DFT results

- Rb2LiLuF6 (rubidium lithium lutetium fluoride) (space group Fm-3m): PET-MAD-S 1.6 (machine-learned potential) B_0 46 GPa
- SnTiO3 (tin titanium oxide) (space group P21/m), +1.2% biaxial strain in the (010) plane: r2SCAN+rVV10 (remark: without LO-TO splitting) ω_max(Γ) 794 1/cm; vs lab value: unstrained SnTiO3 (R-3): highest zone-centre phonon 706 cm⁻¹ (powder, 300 K, Raman)